DFT results

compound	space group	case	method	remark	result	measured
Cd5S2Se3	R3m	-0.5% biaxial strain in the (0001) plane	PBEsol	-	E$_{strain}$ 0.380 meV atom⁻¹; ⟨σ$_∥$⟩ (tension positive) -0.456 GPa	-
N$_2$SeTh$_2$	P-3m1	ε_[1-100] = -1%, uniaxial	AK13	-	average high-frequency dielectric constant 7.143; orientationally averaged refractive index in the long-wavelength limit 2.673	-
Sb3Ga2As5	R3m	-	r2SCAN	doubtful: it relaxed to a cell whose proportions differ from the given one's by over 8%	V/N 31.4 Å3/atom	-
Sn$_4$Te$_5$	I4/m	-	HSE06	-	calculated band gap E$_g$ 0.00 eV	-
LaAg2Al2	I4/mmm	at 1.5 GPa	HSEsol	without LO-TO splitting	maximum zone-center phonon frequency (no LO-TO splitting) 357 cm^-1	-
silver aluminum selenide	P3m1	ε_[1-100] = -1.5%, uniaxial	PBEsol+D3(BJ)	-	E$_{strain}$ 1.303 meV atom⁻¹; uniaxial tensile stress (negative in compression) -1.362 GPa	-
S$_3$Se$_2$TeZn$_6$	P3m1	ε$_{biax}$ = +1.5% in the (0001) plane	LDA	-	V/N 21.5 Å3/atom	-
Heusler Co$_2$FeSi	-	ε$_{biax}$ = +1.5% in the (001) plane	rSCAN	-	magnetization M 1.50 μB/atom	unstrained Co2FeSi (L2_1, Fm-3m): saturation moment per atom 1.5 μB (5 K, bulk, prepared at 1000 C)
AuCaLaPd	F-43m	-	HSE06	-	density of states within about 0.2 eV of the Fermi energy 0.509 states/eV per atom; mean carrier speed at the Fermi energy 6.332 10⁵ m/s; Hill shear modulus 22.95 GPa; Hill Young's modulus E$_H$ 61.39 GPa; elastic stiffness constant C$_{11}$ 96.93 GPa; elastic stiffness constant C$_{12}$ 45.85 GPa	-
Ti2PtAu	Cmmm	-	r2SCAN	-	resistivity ρ at 300 K 22.5 μΩ-cm	-
Cd$_2$Ti	P6/mmm	-	PBEsol	-	K$_0$ 95 GPa	-
LuO$_4$W	P2/c	ε$_{biax}$ = +0.8% in the (010) plane	r2SCAN	-	distance from lutetium to the furthest atom in its first coordination sphere 2.290 Å; out-of-plane strain normal to (010) -0.984 %	-
MoRh2	Cmcm	on the lattice of MoPd2	HISS	-	calculated band gap E$_g$ 0.00 eV	unstrained MoRh2 (ε, hexagonal, P63/mmc): band gap 0 eV (a metal, no gap)
AgAuSc	I4mm	-	BEEF-vdW	-	density of states within about 0.2 eV of the Fermi energy 0.408 states/eV per atom; mean carrier speed at the Fermi energy 5.158 10⁵ m/s	-
Ni3Zn3Si	R-3m	on the lattice of Ni3Zn3Ga	r2SCAN	-	average nearest-neighbor distance 2.444 Å; mean distance between the silicon site and the 6 closest atoms 2.444 Å	-
TiW2Ir	P42/mmc	-	LAK	-	V/N 15.7 Å3/atom	-
Ca$_3$Pb$_2$Se$_6$Sn	C2/m	-	MS-PBEl	-	calculated band gap E$_g$ 0.39 eV	-
BaMgO$_8$Si$_2$Zn$_2$	P-3	-	BLYP	-	V/N 12.4 Å3/atom	-
Ca$_3$La$_4$Mg$_3$	P2/m	-	HSE06	-	calculated band gap E$_g$ 0.00 eV	-
InSTl	P3m1	-	r2SCAN	-	V/N 28.4 Å3/atom	-
Rh$_2$Zn$_7$	P-31m	-	r2SCAN	-	resistivity ρ at 300 K 24.5 μΩ-cm	-
beta-lead dioxide	-	ε$_{biax}$ = +1.5% in the (110) plane	PBEsol	without LO-TO splitting	maximum zone-center phonon frequency (no LO-TO splitting) 592 cm^-1	unstrained PbO2 (P42/mnm): highest zone-centre phonon 653 cm⁻¹ (Raman)
In$_2$PdY$_3$	P-3m1	-	HSE06	-	calculated band gap E$_g$ 0.00 eV	-
Pb3SnSe3Te	R3m	-	GFN1-xTB (tight binding)	without LO-TO splitting	maximum zone-center phonon frequency (no LO-TO splitting) 198 cm^-1	-